| Compound | Space group | Case | Method | Remark | net spin moment [Bohr magnetons per atom] | observed |
|---|---|---|---|---|---|---|
| CsTiBr3 | P63/mmc | +3% uniaxial strain along [1-100] | DFT-PBE | - | 0.3 | - |
| cubic NiCdCuAl | F-43m | at the lattice parameters of NiPtCuAl | DFT-PBEsol | - | 0.0 | - |
| rhombohedral Mn2Co4GeSb | R-3m | - | rVV10 | - | 1.4 | - |
| hexagonal LuMn2NiGa2 | P-62m | - | DFT-PBE | - | 0.9 | - |
| orthorhombic VTa2NbS8 | Pmmm | - | RPBE | - | 0.1 | - |
| Mn2FePtNi4 | Pmm2 | - | DFT-PBE | - | 1.4 | - |
| hexagonal TiReS4 | P-6m2 | at the lattice parameters of TiReSe4 | DFT-r2SCAN | - | 0.1 | - |
| tetragonal MnFe4 | I4/mmm | - | DFT-PBEsol | doubtful | 1.4 | - |
| Sr2TiMoO6 | I4/m | - | DFT-r2SCAN | - | 0.2 | - |
| trigonal H2NiO2 | P-3m1 | - | vdW-DF-C09 | - | 0.4 | - |
| Ca2TiRuO6 | P4/mmm | - | r2SCAN+rVV10 | doubtful | 0.2 | - |
| B2 FeCo | Pm-3m | - | DFT-PBEsol | - | 2.2 | saturation moment per atom = 2.5 μB (ordered CsCl type, 298 K, atomically ordered, approximate value) |
| hexagonal MoReTe4 | P-6m2 | P = 3 GPa | PBE+D3(BJ) | - | 0.0 | - |
| cubic Fe | Im-3m | initial structure: Fmmm | TPSS | - | 2.2 | saturation moment per atom = 2.2 μB (bcc) |
| CoPd5Cl2 | - | sheet | DFT-PBE | - | 0.6 | - |
| tetragonal CrFeZnAl | P4mm | - | DFT-PBEsol | - | 1.2 | - |